Computed values

BiNbC2 (#186), at 1 gigapascals
functional: HSE06@PBE
calculated min. direct gap: 1.340 eV

beta-Na3PS4, ε_[111] = +3%, uniaxial
functional: PET-MAD-S 1.6+D3(BJ) (machine-learned potential)
volume: 20 Å^3/atom
expt.: unstrained Na3PS4 (P-421c): volume = 21.44 Å³/atom (300 K, diffraction)